Within PBEsol+U, Mg4TiSiO8 (F-43m) (remark: doubtful) is found to have an electron effective mass of 1.02 m0.
Ga4AlP5 (R3m) was studied in PET-OMat-S (machine-learned potential), where its volume per atom equals 21 Å^3/atom.
Within MACE-MPA-0 (machine-learned potential), hafnium germanate (P-421m) (+1.2% biaxial strain in the (001) plane) is found to have an energy difference ΔE with respect to the unstrained lattice of 3.009 meV/atom and a mean in-plane stress σ∥ (positive = tensile) of 3.543 GPa.
Sn3SiO8 (R-3) (+1.5% biaxial strain in the (10-10) plane) was studied in GGA-PBE, where its calculated Eg^dir equals 0.790 eV.
Within GGA-PBEsol, AgAuCd2Bi2 (R3m) (+1% biaxial strain in the (0001) plane) is found to have a calculated energy band gap of 0.0 eV.
A freestanding sheet of SnNb2Te6 was studied in PET-MAD-S 1.6 (machine-learned potential), where its ΔEf equals -0.4 eV atom⁻¹.
Within GGA-PBE, ilmenite-type zinc metastannate (R-3) is found to have a volume per atom of 12 Å^3/atom.
Within RPBE, β-Si3N4 (P63/m) (+2.25% shear strain between [0001] and [11-20]) is found to have an energy difference ΔE with respect to the unstrained lattice of 1.680 meV/atom and a τ_shear of 2.214 GPa.
Within r²SCAN, MgZnGe2O6 (R3) (remark: doubtful) is found to have a hole conductivity effective mass (directional harmonic mean) of 2.221 m0.
ZrTi3O8 (P-4m2) (+1.5% uniaxial strain along [001]) was studied in GGA-PBE, where its volume per atom equals 12 Å^3/atom.
Within GGA-PBEsol, SrPdCdCu (F-43m) is found to have a crystallographic density Dx of 7.609 g/cm3, an average distance from each atom to its closest neighbor of 2.971 Å, an a-axis length of 6.861 Å and a ⟨dNN⟩ (Sr site, 8-fold coordination) of 2.971 Å.
Ir3Ge7-type molybdenum antimonide was studied in GGA-PBEsol, where its volume per atom equals 22 Å^3/atom.
BaCaFeNbO6 (F-43m) was studied in CHGNet 0.3.0 (machine-learned potential) (remark: not the ground state), where its volume per atom equals 13 Å^3/atom.
Within rev-vdW-DF2, PtMoTe4 (P-6m2) (+1% biaxial strain in the (0001) plane) is found to have a strain perpendicular to the (0001) plane of -1.105 %.
WSTe (R3m) (at 4 GPa) was studied in PBE+D3(BJ), where its electron effective mass equals 0.38 m0.
Within GGA-PBEsol, La2AuZn (P4/mmm) is found to have a volume per atom of 25 Å^3/atom.
wurtzite InAs (P63mc) was studied in GGA-PBE, where its crystallographic density Dx equals 5.316 g/cm3, its average distance from each atom to its closest neighbor equals 2.678 Å, its a-axis length equals 4.368 Å, its cell length c equals 7.174 Å and its ⟨dNN⟩ (In site, 4-fold coordination) equals 2.680 Å. As measured, it has a = 4.274 Å (wurtzite). As measured, InAs (cubic -43m, F-43m) has a density of 5672 kg/m³.
HfZr3Si4 (Pm) was studied in SevenNet-0 (machine-learned potential), where its ΔEf equals -0.9 eV atom⁻¹.
Within r²SCAN, SnGeSi2O8 (Imm2) is found to have an a-axis length of 6.147 Å, a unit-cell parameter b of 6.307 Å, a cell length c of 5.740 Å, a crystallographic density Dx of 5.604 g/cm3, an average distance from each atom to its closest neighbor of 1.802 Å and a shortest Ge–neighbor distance in the first coordination shell of 1.874 Å.
B2 RuTi (Pm-3m) was studied in GGA-PBEsol (remark: doubtful: it includes the strain energy of another functional's geometry), where its ΔEf equals -0.8 eV atom⁻¹. In the lab, it shows a formation enthalpy of -0.7981 eV/atom (calorimetry).
Al2PSb (R-3m) was studied in GGA-PBEsol (remark: without LO-TO splitting), where its highest phonon wavenumber at q = 0 (without LO–TO splitting) equals 309 1/cm.
Hf2SSe3 (P3m1) (-0.5% biaxial strain in the (0001) plane) was studied in LDA (VWN) (remark: doubtful: the gap is so narrow that the bands may be crossed or inverted), where its calculated energy band gap equals 0.1 eV. When unstrained Hf2SSe3 (alloy, P-3m1) is measured, the band gap is 1.35 eV (300 K, optical absorption edge).
Cd2MnO4 (Fmmm) (at 5 GPa) was studied in GGA-PBEsol, where its longest O bond length in the first coordination shell equals 2.157 Å and its (V − V0)/V0 equals -2.618 %.
Cd2HgSe3 (P3m1) was studied in PET-MAD-S 1.6 (machine-learned potential), where its compression modulus equals 48 GPa.
Within PET-MAD-S 1.6 (machine-learned potential), HfTiGe2 (Cmmm) (+0.75% biaxial strain in the (100) plane) is found to have a volume per atom of 17 Å^3/atom.
HfZr2NbO8 (R-3m) was studied in MACE-MPA-0 (machine-learned potential) (remark: without LO-TO splitting), where its highest phonon wavenumber at q = 0 (without LO–TO splitting) equals 591 1/cm.
Na2NiAlF7 (Imma) was studied in GGA-PBEsol (remark: without LO-TO splitting), where its highest phonon wavenumber at q = 0 (without LO–TO splitting) equals 611 1/cm.
Ni2SbBr (P-4m2) was studied in PET-OMat-S (machine-learned potential) (remark: without LO-TO splitting), where its highest phonon wavenumber at q = 0 (without LO–TO splitting) equals 256 1/cm.
In2Ga3P5 (C2) was studied in GGA-PBEsol, where its crystallographic density Dx equals 4.470 g/cm3, its average distance from each atom to its closest neighbor equals 2.394 Å, its a-axis length equals 12.50 Å, its unit-cell parameter b equals 5.615 Å, its cell length c equals 8.846 Å and its interaxial angle β in the conventional cell equals 134.7 degrees.
t-hafnia was studied in GGA-PBEsol, where its calculated Eg^dir equals 4.633 eV. In the lab, HfO2 (monoclinic, P21/c) shows a smallest direct gap of 5.61 eV (powder, 300 K, diffuse reflectance).
NaMgNdHg (F-43m) (-2% uniaxial strain along [001]) was studied in GGA-PBEsol (remark: not the ground state), where its magnetic moment equals 1.0 μB per atom.
Within RPBE, TaSiC2 (P3m1) (P3m1 order with 25% unlike pairs) (remark: doubtful: it includes the strain energy of another functional's geometry) is found to have a ΔEf of 0.0 eV atom⁻¹.